Simulation summary

With r2SCAN, we obtain for a (100) film of Al3P2As (about 8 Å thick ({110} on the underlying cubic axes)) an ionisation energy of 5.94 eV. With r2SCAN, we obtain for the (11-20) surface plane of ordered In0.4Al0.6P0.8As0.2 (R3m) (film 8.0 angstroms in thickness) an ionisation energy of 5.76 eV. Calculations on the (100) surface plane of HfSiO4 (Pmn2_1) (film 4.5 angstroms in thickness) with r2SCAN yield an ionisation energy of 6.72 eV. With vdW-DF-cx, we obtain for a two-dimensional crystal of ordered W0.5Mo0.5S1.5Se0.5 (Cm) (number of layers: 2) (remark: doubtful) an ionisation energy of 5.76 eV. With WC, we obtain for the (110) surface plane of zincblende Si0.5Ge0.5 (F-43m) (H-terminated 6.0 Å slab) an ionisation energy of 4.72 eV. Calculations on the (001) surface plane of B1 RbCl (film 16.3 angstroms in thickness) with PBEsol yield an ionisation energy of 6.05 eV. With PBEsol, we obtain for the (010) surface plane of ordered Ga0.5Al0.5As (Cm) (film 6.0 angstroms in thickness) an ionisation energy of 5.41 eV. As measured, Sb2Se3 (orthorhombic, Pbnm setting, Pnma) has an ionisation energy of 5.13 eV ((100) face, XPS valence band edge and secondary electron cut-off). Calculations on a two-dimensional crystal of Sb2Se3 (Pnma) (number of layers: 2) with PBE+D3(BJ) yield an ionisation energy of 4.96 eV. In experiments on TlI (Cmcm), the ionisation energy is 5.6 eV (photoelectric emission). With LDA, we obtain for a two-dimensional crystal of yellow TlI (1L) an ionisation energy of 5.49 eV. With LDA, we obtain for the (010) surface plane of monoclinic Ga2S3 (film 12.8 angstroms in thickness) an ionisation energy of 5.87 eV. With PBEsol+D3(BJ), we obtain for the (001) surface plane of alpha-cristobalite GeO2 (film 5.4 angstroms in thickness) an ionisation energy of 8.05 eV. With PBE, we obtain for a two-dimensional crystal of 2H-WTe2 (1L) an ionisation energy of 4.68 eV. With PBEsol, we obtain for the (10-10) surface plane of Al6C3SeS2 (P31m) (film 15.5 angstroms in thickness) an ionisation energy of 4.74 eV. With r2SCAN, we obtain for a two-dimensional crystal of W2MoS3Se3 (remark: doubtful) an ionisation energy of 6.03 eV. With r2SCAN, we obtain for the (010) surface of YIn2N3 (Immm) (9.7 Å film) an ionisation energy of 4.15 eV. Calculations on the (010) surface of Ge4SSeTe2 (Cm) (4.0 Å film) with HSE06@PBE yield an ionisation energy of 4.81 eV.